DFT results

Ca1 Sn2 in P-3m1, uniaxial strain ε = +3% along [11-20] / PET-OMat-S (machine-learned potential) (remark: without LO-TO splitting) / highest phonon wavenumber at q = 0 (without LO–TO splitting) 149 cm-1
TiAg in Pmma / DFT-r2SCAN (remark: without LO-TO splitting) / highest phonon wavenumber at q = 0 (without LO–TO splitting) 222 cm-1
MgB2C2 in Pnnm, at 10 GPa / DFT-r2SCAN (remark: without LO-TO splitting) / highest phonon wavenumber at q = 0 (without LO–TO splitting) 1208 cm-1
Eu10MgCd in I4/mmm / DFT-r2SCAN (remark: without LO-TO splitting) / highest phonon wavenumber at q = 0 (without LO–TO splitting) 179 cm-1
PdSe2 in P21/c, +1% biaxial strain in the (001) plane / optB88-vdW (remark: without LO-TO splitting) / highest phonon wavenumber at q = 0 (without LO–TO splitting) 231 cm-1 [observed: unstrained PdSe2 (orthorhombic puckered pentagonal layered, Pbca): highest zone-centre phonon 271.5 cm⁻¹ (300 K, Raman)]
As1 Bi4 Ga2 In3 in Imm2 / PET-MAD-S 1.6 (machine-learned potential) (remark: without LO-TO splitting) / highest phonon wavenumber at q = 0 (without LO–TO splitting) 195 cm-1
Al2 As1 In2 N3 in Pmm2, at the lattice parameters of Ga2Al2N3As / DFT-PBEsol (remark: without LO-TO splitting) / highest phonon wavenumber at q = 0 (without LO–TO splitting) 763 cm-1
Hf1 Ru2 Sb2 Zr1 in P-4m2 / DFT-PBEsol (remark: without LO-TO splitting) / highest phonon wavenumber at q = 0 (without LO–TO splitting) 204 cm-1